Simulation summary

When the (110) surface plane of tetragonal PdZnZr2 [P4/mmm, #123] (slab thickness = 9.5 Å) is calculated with GGA-PBEsol, the surface energy is 1.79 J/m2.

We ran r²SCAN on the (111) surface plane of cubic silver oxide (slab thickness = 10.9 Å) and found that its calculated band gap is 0.63 eV. In the lab, bulk Ag2O (Pn-3m) shows a band gap of 1.2 eV.

When trigonal Al6Cu2Ru [P-3m1, #164] is calculated with GGA-PBE, the lattice constant a is 4.072 Å and the lattice constant c is 10.34 Å.

We ran GGA-PBEsol on the (001) surface plane of stranskiite (As2CuO8Zn2) (slab thickness = 18.8 Å) and found that its electron affinity is 6.43 eV.

We ran GGA-PBEsol on rhombohedral AsHg2I [R3m, #160] and found that its density of states within about 0.2 eV of the Fermi level is 0.094 states/eV per atom.

We ran r²SCAN+rVV10 on rhombohedral AlGaIn2O6 [R3, #146] and found that its calculated band gap is 2.88 eV.

We ran HSE06@PBE on the (11-20) surface of InGaN2 [P3m1] (5.0 Å film) and found that its calculated band gap is 1.62 eV. Experimentally, In0.5Ga0.5N (alloy, wurtzite, P63mc) has a band gap of 1.75 eV (film, 295 K, optical absorption).

We ran GGA-PBE on the (100) surface plane of monoclinic Au2CuPt3 [C2/m, #12] (slab thickness = 4.3 Å) and found that its mean distance to the nearest neighbour is 2.701 Å, its distance between the film's outermost nuclei is 3.086 Å and its shortest distance between two atoms is 2.673 Å.

When cubic NbNiSi [F-43m, #216] is calculated with optB88-vdW, the density of states within about 0.2 eV of the Fermi level is 0.956 states/eV per atom and the mean Fermi velocity is 3.060 10⁵ m/s.

When rhombohedral magnesium metasilicate [R3c, #161] is calculated with rigid-ion Morse (force field) (remark: without LO-TO splitting), the top optical phonon is 950 cm-1. Experiment gives MgSiO3 (R-3) a highest zone-centre phonon of 802 cm⁻¹ (powder, 293 K, Raman spectroscopy).

We ran GGA-PBEsol on the (100) surface plane of orthorhombic AgAlCo4Ti2 [Cmmm, #65] (slab thickness = 9.1 Å) and found that its mean distance to the nearest neighbour is 2.439 Å, its distance between the film's outermost nuclei is 8.157 Å and its shortest distance between two atoms is 2.345 Å.

We ran r²SCAN on monoclinic sodium hydrosulfide [P21/m, #11] and found that its lattice constant a is 3.898 Å, its lattice constant b is 4.435 Å, its lattice constant c is 5.932 Å, its density is 1.842 g/cm³, its mean distance to the nearest neighbour is 1.766 Å and its β of the conventional cell is 99.72 °. In experiments on it, a = 3.916, b = 4.454, c = 5.938 Å (4 K, neutron powder diffraction, on the paper's own axes). In experiments on NaHS (rhombohedral, R-3m), the density is 1.79 g/cm³.

We ran GGA-PBEsol on the (010) surface plane of orthorhombic AsGaIn2P2 [Imm2, #44] (slab thickness = 12.3 Å) and found that its electron affinity is 4.07 eV.

We ran GGA-PBEsol on the (001) surface plane of rock salt germanium carbide [Fm-3m, #225] (slab thickness = 10.8 Å) and found that its surface energy is 0.87 J/m2.

When F substituting for O (next to 1 Ge and 2 Ti) in HfTi2GeO8 [P2/m] (1 in 16) is calculated with GGA-PBE, the lattice constant a is 4.692 Å, the lattice constant b is 3.039 Å, the lattice constant c is 9.388 Å, the mean distance from the doped site to its 3 nearest neighbours is 2.138 Å and the change in volume per atom is 1.664 %.

We ran GGA-PBEsol on Ga3AlAs2N2 [Pm] and found that its volume is 16.2 Å³/atom.

When monoclinic Al2InN7Sc4 [Cm, #8] is calculated with GGA-PBE, the energy of formation is -1.30 eV/atom.

We ran GGA-PBEsol on a neutral vacant Cl site (Va_Cl) in tetragonal potassium tetrachloropalladate(II) [P4/mmm, #123] (simulation box of 28 atoms) and found that its net spin moment of the cell is 0.998 μB and its largest spin moment on one atom is 0.581 μB.

We ran GGA-PBEsol on the (111) surface of Ag [Fm-3m] (9.6 Å film) (remark: doubtful: it includes the strain energy of another functional's geometry) and found that its surface energy is 1.01 J/m2. In experiments on Ag (Fm-3m), the mean surface energy is 1.14 J/m² (crystal-vapor).

When monoclinic AlGa2N4Sc [P2/m, #10] is calculated with GGA-PBEsol, the mean electronic relative permittivity is 7.908 and the long-wavelength refractive index (mean over directions) is 2.812.

We ran PBEsol+U on the (11-20) surface plane of hexagonal titanium monoxide [P-6m2, #187] (slab thickness = 5.6 Å) and found that its calculated band gap is 0.00 eV.

We ran r²SCAN+rVV10 on a Sn-on-Sb substitution (Sn_Sb) in a sheet of F12MnSb2 (with 16.7% tin) and found that its net spin moment of the cell is 14 μB and its largest spin moment on one atom is 4.201 μB.

We ran DFT-LDA on the (101) surface plane of tetragonal cupric oxide [P42/mmc, #131] (slab thickness = 7.7 Å) and found that its density of states within about 0.2 eV of the Fermi level is 0.661 states/eV per atom.

When orthorhombic Hf2MoSe8W [Pmm2, #25] is calculated with DFT-LDA (remark: doubtful: it includes the strain energy of another functional's geometry), the energy of mixing from WMo3Se8 and WHf3Se8 in the Pmm2 structure is 49.51 meV/atom.